{"formula": "Ni3Na2S4", "sg": "R-3m", "xc": "r²SCAN, of the electrons alone, at long wavelengths", "refractive index": 2.668, "birefringence": 0.469}
{"formula": "sodium tetrafluoroaluminate (NaAlF4)", "sg": "C2", "xc": "r²SCAN, of the electrons alone, at long wavelengths", "refractive index": 1.313, "birefringence": 0.011}
{"formula": "cryolithionite (Al2Li3Na3F12)", "xc": "r²SCAN, of the electrons alone, at long wavelengths", "refractive index": 1.357, "birefringence": 0.000, "measured": "refractive index = 1.339 (at 589 nm)"}
{"formula": "RaLiCl3", "sg": "I4/mcm", "xc": "r²SCAN, of the electrons alone, at long wavelengths", "refractive index": 1.765, "birefringence": 0.020}
{"formula": "NaSi2BO6", "sg": "I41/a", "xc": "r²SCAN, of the electrons alone, at long wavelengths", "refractive index": 1.546, "birefringence": 0.009}
{"formula": "Ti2Sr2BaO7", "sg": "I4/mmm", "xc": "r²SCAN, of the electrons alone, at long wavelengths", "refractive index": 2.239, "birefringence": 0.057}
{"formula": "A-type praseodymium sesquioxide", "sg": "P-3m1", "xc": "r²SCAN, of the electrons alone, at long wavelengths", "refractive index": 2.104, "birefringence": 0.034}
{"formula": "CsAuS", "sg": "Cmcm", "xc": "r²SCAN, of the electrons alone", "refractive index": 2.025}
{"formula": "CsNaLi3Cl5", "sg": "Amm2", "xc": "r²SCAN, of the electrons alone, at long wavelengths", "refractive index": 1.574, "birefringence": 0.032}
{"formula": "soda ash (Na2CO3)", "sg": "Cc", "xc": "PBEsol, of the electrons alone", "refractive index": 1.540, "birefringence": 0.155, "measured": "Na2CO3 (phase not stated): refractive index = 1.535 (single value)"}
{"formula": "LiLaTiO4", "sg": "P4/nmm", "xc": "r²SCAN, of the electrons alone", "refractive index": 2.139, "birefringence": 0.079}
{"formula": "K2ZrAs2O6", "sg": "R-3m", "xc": "r²SCAN, of the electrons alone, at long wavelengths", "refractive index": 1.863, "birefringence": 0.289}
{"formula": "HfTiO4", "sg": "Cmm2", "xc": "r²SCAN, of the electrons alone, at long wavelengths", "refractive index": 2.278, "birefringence": 0.099, "measured": "HfTiO4 (orthorhombic, Pbcn): refractive index = 2.2 (film, at 550 nm, annealed, XPS Hf:Ti 0.38:0.62)"}
{"formula": "KCu3S2", "sg": "C2/m", "xc": "r²SCAN, of the electrons alone", "refractive index": 2.680}
{"formula": "GaBr2O6Cl", "sg": "P1", "xc": "r²SCAN, of the electrons alone, at long wavelengths", "refractive index": 1.710, "birefringence": 0.364}
{"formula": "BeMgBr4", "sg": "Cmcm", "xc": "r²SCAN, of the electrons alone", "refractive index": 1.834, "birefringence": 0.036}